{"compound": "ZnAs2", "space_group": "P21/c", "experiment": "a = 9.287, b = 7.691, c = 8.01 Å (X-ray diffraction, on the paper's own axes)", "method": "vdW-DF-cx", "lattice constant a [angstrom]": 9.246, "lattice constant b [angstrom]": 7.670, "unit cell dimension c [angstrom]": 8.014, "β angle [deg]": 102.53}
{"compound": "antifluorite K2S", "experiment": "volume = 33.65 Å³/atom (diffraction)", "method": "LAK", "mean atomic volume [A^3/atom]": 33.4}
{"compound": "monoclinic YCl3", "space_group": "C2/m", "experiment": "formation enthalpy = -1000 kJ/mol (monoclinic, 298 K)", "method": "BLYP", "remark": "it relaxed far from the starting structure", "formation energy from the elements [eV atom⁻¹]": -2.45}
{"compound": "cubic LaIr2", "space_group": "Fd-3m", "method": "revPBE+D3", "formation energy from the elements [eV atom⁻¹]": -0.68}